Simulation summary

PBEsol run on YSc2N3 [P4/mmm] finished: cell parameter a = 3.267 Å, cell parameter along the c axis = 13.79 Å, crystallographic density Dx = 4.986 g/cc, average nearest-neighbour interatomic distance = 2.246 Å, min. Sc–1NN distance = 2.178 Å, maximum first-shell Sc–neighbour separation r_max = 2.371 Å
PBE run on rhombohedral Fe2Co4PbSi [No. 166] finished: cell parameter a = 4.040 Å, cell parameter along the c axis = 21.58 Å, crystallographic density Dx = 9.518 g/cc, average nearest-neighbour interatomic distance = 2.382 Å, min. Si–1NN distance = 2.259 Å, maximum first-shell Si–neighbour separation r_max = 2.443 Å
PBE run on tetragonal GeSi3O8 [No. 81] finished: cell parameter a = 5.005 Å, cell parameter along the c axis = 7.462 Å, crystallographic density Dx = 2.531 g/cc, average nearest-neighbour interatomic distance = 1.639 Å
PBE run on trigonal Zn2SSe [No. 156], -1% uniaxial strain along [11-20] finished: cell parameter a = 3.950 Å, cell parameter along the c axis = 6.495 Å, crystallographic density Dx = 4.607 g/cc, average nearest-neighbour interatomic distance = 2.388 Å, min. Zn–1NN distance = 2.359 Å, maximum first-shell Zn–neighbour separation r_max = 2.488 Å
PBE+U run on monoclinic LiNi3F7 [No. 15] finished: cell parameter a = 12.06 Å, b = 7.083 Å, cell parameter along the c axis = 7.155 Å, lattice angle β of the conventional cell = 123.6 deg
PBE+U run on orthorhombic Li2Gd3Au7Sn2 [No. 58] finished: cell parameter a = 9.315 Å, b = 14.03 Å, cell parameter along the c axis = 4.554 Å
PBE+D3(BJ) run on monoclinic Sn4S6TeSe [No. 6] finished: cell parameter a = 6.501 Å, b = 3.706 Å, cell parameter along the c axis = 12.07 Å, crystallographic density Dx = 4.989 g/cc, average nearest-neighbour interatomic distance = 2.626 Å, lattice angle β of the conventional cell = 91.07 deg
r²SCAN run on Pb2ZrTiO6 [Pmm2] finished: cell parameter a = 4.030 Å, b = 7.975 Å, cell parameter along the c axis = 4.300 Å, crystallographic density Dx = 7.805 g/cc, average nearest-neighbour interatomic distance = 2.039 Å, min. Zr–1NN distance = 1.967 Å
PBE run on orthorhombic ZrTiSi4 [No. 22], +2.4% uniaxial strain along [100] finished: cell parameter a = 5.090 Å, b = 8.490 Å, cell parameter along the c axis = 8.753 Å, crystallographic density Dx = 4.415 g/cc, average nearest-neighbour interatomic distance = 2.612 Å, min. Ti–1NN distance = 2.645 Å
PBEsol run on NbSe2F [Amm2], at 2 GPa finished: cell parameter a = 4.065 Å, b = 9.863 Å, cell parameter along the c axis = 10.12 Å, crystallographic density Dx = 4.417 g/cc, average nearest-neighbour interatomic distance = 2.232 Å, min. Se–1NN distance = 2.370 Å
r²SCAN run on CaCoSi2O6 [C2/c], spins ferromagnetic finished: cell parameter a = 9.873 Å, b = 8.910 Å, cell parameter along the c axis = 5.188 Å, crystallographic density Dx = 3.791 g/cc, average nearest-neighbour interatomic distance = 1.730 Å, lattice angle β of the conventional cell = 105.4 deg; vs lab value: CaCoSi2O6 (C2/c): a = 9.806, b = 8.95, c = 5.243 Å (single crystal, single-crystal X-ray diffraction, on the paper's own axes)
PBEsol run on monoclinic HfTiNb2N4 [No. 10], +0.75% biaxial strain in the (001) plane finished: cell parameter a = 5.367 Å, b = 3.109 Å, cell parameter along the c axis = 5.351 Å, crystallographic density Dx = 9.244 g/cc, average nearest-neighbour interatomic distance = 2.167 Å, min. Hf–1NN distance = 2.185 Å
PBEsol run on orthorhombic Hf3Ni2Si3 [No. 63] finished: cell parameter a = 3.812 Å, b = 9.734 Å, cell parameter along the c axis = 12.81 Å, crystallographic density Dx = 10.30 g/cc, average nearest-neighbour interatomic distance = 2.433 Å, min. Hf–1NN distance = 2.686 Å; vs lab value: a = 3.831, b = 9.862, c = 13.003 Å (diffraction, on the paper's own axes), density = 9.97 g/cm³ (orthorhombic, X-ray density, X-ray diffraction)
PBE+U run on triclinic MgV7O12 [No. 1] finished: cell parameter a = 6.467 Å, b = 6.522 Å, cell parameter along the c axis = 6.576 Å
PBE run on rhombohedral Al2AsSb [No. 160] finished: cell parameter a = 4.231 Å, cell parameter along the c axis = 20.77 Å, crystallographic density Dx = 3.878 g/cc, average nearest-neighbour interatomic distance = 2.542 Å
PBE+U run on triclinic Sr3MnV2O9 [No. 1] finished: cell parameter a = 5.573 Å, b = 5.609 Å, cell parameter along the c axis = 7.758 Å
PBE+U run on EuAuAl [Pnma] finished: cell parameter a = 7.606 Å, b = 4.692 Å, cell parameter along the c axis = 7.856 Å
PBEsol run on δ-Pd2Al3 finished: cell parameter a = 4.200 Å, cell parameter along the c axis = 5.164 Å, crystallographic density Dx = 6.183 g/cc, average nearest-neighbour interatomic distance = 2.532 Å; vs lab value: a = 4.21, c = 5.15 Å, density = 6.132 g/cm³ (X-ray)
PBEsol run on monoclinic SnGe2SiO8 [No. 10], -0.5% biaxial strain in the (001) plane finished: cell parameter a = 4.401 Å, b = 2.909 Å, cell parameter along the c axis = 9.038 Å, crystallographic density Dx = 6.027 g/cc, average nearest-neighbour interatomic distance = 1.865 Å, min. Si–1NN distance = 1.785 Å
PBE run on trigonal In3Ga2AlN6 [No. 156] finished: cell parameter a = 3.379 Å, cell parameter along the c axis = 16.62 Å, crystallographic density Dx = 6.012 g/cc, average nearest-neighbour interatomic distance = 2.011 Å
PBE+U run on CsPtCoF5 [Imma] finished: cell parameter a = 6.802 Å, b = 7.647 Å, cell parameter along the c axis = 10.73 Å
PBE+D3(BJ) run on ZrTiSe4 [P2/m], -0.5% biaxial strain in the (100) plane finished: cell parameter a = 5.940 Å, b = 3.595 Å, cell parameter along the c axis = 6.234 Å, crystallographic density Dx = 5.676 g/cc, average nearest-neighbour interatomic distance = 2.583 Å, min. Se–1NN distance = 2.566 Å
rVV10 run on trigonal Hf3TaSe7Te [No. 156], -1.5% uniaxial strain along [0001] finished: cell parameter a = 3.759 Å, cell parameter along the c axis = 24.84 Å, crystallographic density Dx = 7.629 g/cc, average nearest-neighbour interatomic distance = 2.704 Å, min. Se–1NN distance = 2.669 Å, maximum first-shell Se–neighbour separation r_max = 2.698 Å
PBE run on SmNi4C4 [P42/n] finished: cell parameter a = 7.066 Å, cell parameter along the c axis = 3.762 Å
PBE+D3(BJ) run on trigonal W2SSe3 [No. 156], +0.75% biaxial strain in the (0001) plane finished: cell parameter a = 3.272 Å, cell parameter along the c axis = 12.59 Å, crystallographic density Dx = 9.058 g/cc, average nearest-neighbour interatomic distance = 2.499 Å, min. S–1NN distance = 2.425 Å, maximum first-shell S–neighbour separation r_max = 2.425 Å
PBE run on cubic Ba2MnMoO6 [No. 225], at 4.5 GPa finished: cell parameter a = 8.072 Å, crystallographic density Dx = 6.588 g/cc, average nearest-neighbour interatomic distance = 2.147 Å, ⟨dNN⟩ (Mn site, 6-fold coordination) = 2.081 Å; vs lab value: Ba2MnMoO6 (Fm-3m) at ambient pressure: a = 8.163 Å (1.5 K, high-resolution neutron powder diffraction)
PBE run on orthorhombic Cs2SnBr3I3 [No. 42], +1.2% biaxial strain in the (100) plane finished: cell parameter a = 11.46 Å, b = 11.85 Å, cell parameter along the c axis = 11.91 Å, crystallographic density Dx = 4.126 g/cc, average nearest-neighbour interatomic distance = 3.067 Å, min. Br–1NN distance = 2.669 Å
r²SCAN run on rhombohedral Li4NiHg2Sn [No. 160], +0.8% uniaxial strain along [0001] finished: cell parameter a = 4.478 Å, cell parameter along the c axis = 22.79 Å, crystallographic density Dx = 7.631 g/cc, average nearest-neighbour interatomic distance = 2.645 Å, min. Li–1NN distance = 2.534 Å, maximum first-shell Li–neighbour separation r_max = 3.372 Å
PBE run on tetragonal SnAl2HfO6 [No. 123], at 6 GPa finished: cell parameter a = 3.676 Å, cell parameter along the c axis = 7.440 Å, crystallographic density Dx = 7.384 g/cc, average nearest-neighbour interatomic distance = 1.982 Å
PBE run on CdZnSeTe [P3m1] finished: cell parameter a = 4.352 Å, cell parameter along the c axis = 14.39 Å, crystallographic density Dx = 5.410 g/cc, average nearest-neighbour interatomic distance = 2.615 Å
PBE run on rhombohedral HfWC2 [No. 166] finished: cell parameter a = 3.174 Å, cell parameter along the c axis = 15.61 Å, crystallographic density Dx = 14.14 g/cc, average nearest-neighbour interatomic distance = 2.229 Å
rev-vdW-DF2 run on monoclinic Ge2BiSb3Te8 [No. 6], +2% biaxial strain in the (001) plane finished: cell parameter a = 7.606 Å, b = 4.380 Å, cell parameter along the c axis = 13.76 Å, crystallographic density Dx = 6.419 g/cc, average nearest-neighbour interatomic distance = 3.004 Å, min. Ge–1NN distance = 2.872 Å